Simulation summary

With MACE-MPA-0 (machine-learned potential), we obtain for Au4VO4 [No. 121] (uniaxial strain ε = +1% along [001]) a volume of 16 A^3/atom.

Calculations on Cu2MnGaSe4 [No. 82] (biaxially strained by -1.6% in the (001) plane) with GGA-PBEsol yield a magnetic moment of 0.5 μB/atom.

Calculations on SnCdO2 [No. 99] with PW91 yield a theoretical bandgap energy of 0.5 eV.

With LDA, we obtain for ZrSi3O8 [No. 160] (under 1.5 GPa pressure) a volume of 19 A^3/atom.

Calculations on Hf3Ni2Si3 [No. 63] (biaxially strained by -2% in the (001) plane) with GGA-PBEsol yield a density of states N(E) averaged over approximately EF ± 0.4 eV of 0.503 states/eV per atom, an energy relative to the unstrained structure of 14.38 meV/atom and a mean in-plane normal stress in the tension-positive convention of -7.674 GPa.

With LDA, we obtain for Pb6OS5 [No. 12] a formation enthalpy of -0.8 eV atom⁻¹.

Calculations on TaWMoN3 [No. 156] (biaxially strained by +2% in the (0001) plane, cell otherwise fixed) with GGA-PBE yield a density of states N(E) averaged over approximately EF ± 0.2 eV of 0.513 states/eV per atom, an energy relative to the unstrained structure of 18.93 meV/atom and a mean in-plane normal stress in the tension-positive convention of 14.05 GPa.

With GGA-PBEsol, we obtain for CuZnO2 [P3m1] a ρ of 5.795 g/cm3, a nearest-neighbor distance averaged over all atoms of 1.941 Å, a lattice parameter a of 3.183 Å, a lattice constant c of 5.254 Å and a mean Cu-site bond distance (CN = 4) of 1.953 Å.

With GGA-PBEsol, we obtain for tantalum(V) oxide (Ta2O5) [No. 65] a volume of 14 A^3/atom. Measurements on Ta2O5 (Pmmm) find a volume of 12.73 Å³/atom (diffraction).

Calculations on a nanosheet of ordered ReS0.5Se1.5 with r2SCAN+rVV10 yield a density of states N(E) averaged over approximately EF ± 0.2 eV of 0.254 states/eV per atom.

With PBE0, we obtain for LuBi2FeO6 [R3] a theoretical bandgap energy of 4.0 eV.

Calculations on Zn [Fm-3m] with SCAN yield a density of states N(E) averaged over approximately EF ± 0.2 eV of 0.294 states/eV per atom.